At the r2SCAN level, CGe4Sn3 (P3m1, no. 156) (-1% [0001] uniaxial strain) shows a lattice parameter a of 4.057 Å, a unit cell dimension c of 13.39 Å, a mass per unit volume of 5.731 g/cm³, an average nearest-neighbor distance of 2.384 Å, a smallest first-neighbour distance of carbon of 2.009 Å and a maximum first-shell bond length around carbon of 2.009 Å. At the r2SCAN level, SrPdAl3 (I4mm) shows a lattice parameter a of 4.354 Å, a unit cell dimension c of 11.02 Å, a mass per unit volume of 4.371 g/cm³ and an average nearest-neighbor distance of 2.691 Å. According to r2SCAN, Cs2H6InNa (Fm-3m, no. 225) (external pressure of 3 GPa) has a lattice parameter a of 8.559 Å, a mass per unit volume of 4.339 g/cm³, an average nearest-neighbor distance of 2.203 Å, a smallest first-neighbour distance of indium of 1.948 Å, a maximum first-shell bond length around indium of 1.948 Å and a relative volume change of -9.654 %. Measurements on CuI (P-3m1) find a = 4.15 Å (nanostructure, high-resolution TEM and selected-area electron diffraction). Measurements on CuI (marshite, γ, sphalerite type, F-43m) find a density of 5.68 g/cm³. At the HSE06+D3 level, CuI (P-3m1, no. 164) shows a lattice parameter a of 4.192 Å, a mass per unit volume of 5.634 g/cm³ and an average nearest-neighbor distance of 2.626 Å. According to r2SCAN, Cs3RbAu2P2 (Pm) (+3% biaxial strain in the (001) plane) has a lattice parameter a of 6.691 Å, a unit cell dimension b of 6.846 Å, a unit cell dimension c of 6.532 Å, a mass per unit volume of 5.564 g/cm³, an average nearest-neighbor distance of 3.004 Å and a smallest first-neighbour distance of phosphorus of 2.398 Å. At the r2SCAN level, InN2Sc (I4_1/amd, no. 141) ((001) biaxial strain, ε = +1.5%) shows a lattice parameter a of 4.673 Å, a unit cell dimension c of 9.024 Å, a mass per unit volume of 6.329 g/cm³, an average nearest-neighbor distance of 2.233 Å, a smallest first-neighbour distance of scandium of 2.211 Å and a maximum first-shell bond length around scandium of 2.337 Å. At the HSE06 level, MgTe2Zn (I-42d, no. 122) ((110) biaxial strain, ε = +1%) shows a lattice parameter a of 6.330 Å, a unit cell dimension c of 12.67 Å, a mass per unit volume of 4.513 g/cm³, an average nearest-neighbor distance of 2.707 Å, a smallest first-neighbour distance of zinc of 2.677 Å and a maximum first-shell bond length around zinc of 2.687 Å. According to r2SCAN, FrLuS2 (P6_3/mmc, no. 194) has a lattice parameter a of 4.019 Å, a unit cell dimension c of 16.35 Å, a mass per unit volume of 6.712 g/cm³ and an average nearest-neighbor distance of 2.926 Å. At the r2SCAN level, AgAl2CuSe4 (I-4, no. 82) (external pressure of 4 GPa) shows a lattice parameter a of 5.673 Å, a unit cell dimension c of 10.87 Å, a mass per unit volume of 5.139 g/cm³, an average nearest-neighbor distance of 2.394 Å and an average Al-site bond length (4 nearest neighbors) of 2.368 Å. At the r2SCAN level, BaSn2Te4Tl2 (C2/m, no. 12) shows a lattice parameter a of 18.57 Å, a unit cell dimension b of 4.485 Å, a unit cell dimension c of 9.029 Å, a mass per unit volume of 6.431 g/cm³, an average nearest-neighbor distance of 3.090 Å and a conventional unit cell angle β of 117.3 °. When ZnSiP2 (I-42d) is measured, a = 5.398 Å (chalcopyrite, X-ray diffraction) and the density is 3.39 g/cm³ (X-ray). At the r2SCAN level, chalcopyrite ZnSiP2 (I-42d) shows a lattice parameter a of 5.377 Å, a unit cell dimension c of 10.47 Å, a mass per unit volume of 3.411 g/cm³, an average nearest-neighbor distance of 2.283 Å and an average distance from P to its 4 nearest neighbors of 2.309 Å. At the r2SCAN level, Br2HgO2Sr2 (C2/m, no. 12) shows a lattice parameter a of 11.96 Å, a unit cell dimension b of 4.047 Å, a unit cell dimension c of 8.114 Å, a mass per unit volume of 5.711 g/cm³, an average nearest-neighbor distance of 2.500 Å and a conventional unit cell angle β of 122.8 °.